Simulation summary

crystal & space group & case & method & remark & result & observed \\
\hline
ordered Ta$_{0.4}$Nb$_{0.6}$N & P-6m2 & +1.6% isotropic strain within the (0001) plane & LDA & doubtful & density of states N(E) averaged over approximately E$_F$ ± 0.2 eV 0.097 states/eV per atom & - \\
AuSbSn$_2$ & P-3m1 & - & PET-OMat-S (machine-learned potential) & without LO-TO splitting & highest optical phonon frequency at Γ 107 cm-1 & - \\
NiO & R-3m & +2% biaxial strain in the (11-20) plane & PET-OMat-S (machine-learned potential) & - & cell volume per atom 9.7 Å^3/atom & unstrained NiO (Fm-3m): volume 9.11 Å³/atom (diffraction) \\
La$_2$AgZnSb$_4$ & P-4m2 & -2% isotropic strain within the (001) plane & r²SCAN & - & unit-cell edge length a 4.349 Å; unit cell dimension c 11.07 Å; theoretical density 7.442 g/cm3; average nearest-neighbour interatomic distance 3.007 Å; minimum distance from La to its nearest neighbors 3.301 Å; maximum first-shell bond length around lanthanum 3.708 Å & - \\
dolomite-type MgCdC$_2$O$_6$ & - & - & MACE-MPA-0 (machine-learned potential) & - & ΔE$_f$ -1.87 eV atom⁻¹ & - \\
MoGeSi & Cmmm & +1.2% strain applied along the [001] axis & PET-MAD-S 1.6 (machine-learned potential) & - & strain energy 2.356 meV/atom; σ (uniaxial, tension positive) 4.624 GPa & - \\
BiSe$_3$ & P4/mmm & - & GGA-PBE & doubtful & density of states N(E) averaged over approximately E$_F$ ± 0.2 eV 0.636 states/eV per atom; avg. Fermi velocity v$_F$ 8.950 10⁵ m/s & - \\
CuIn$_2$ & Amm2 & at a pressure of 1.5 GPa & SCAN & doubtful & density of states N(E) averaged over approximately E$_F$ ± 0.2 eV 0.338 states/eV per atom & - \\
BiAlPAs & P3m1 & on the lattice of InAlPAs & GGA-PBEsol & - & average nearest-neighbour interatomic distance 2.459 Å; average of the 4 shortest interatomic distances from the Bi site 2.748 Å & - \\
ordered PbS$_{0.5}$Se$_{0.5}$ & Pmm2 & - & GGA-PBE & - & unit-cell edge length a 4.320 Å; cell length b 6.118 Å; unit cell dimension c 4.355 Å; theoretical density 7.580 g/cm3; average nearest-neighbour interatomic distance 2.980 Å & - \\
VNbO4 & I-4m2 & spins ferromagnetic & GGA-PBE & - & net spin moment 0.31 μB per atom & - \\
RbCuTe & P4/nmm & - & PBE+D3 & - & lowest Γ-point phonon frequency excluding acoustic modes (imaginary reported as negative) 25.31 cm-1 & - \\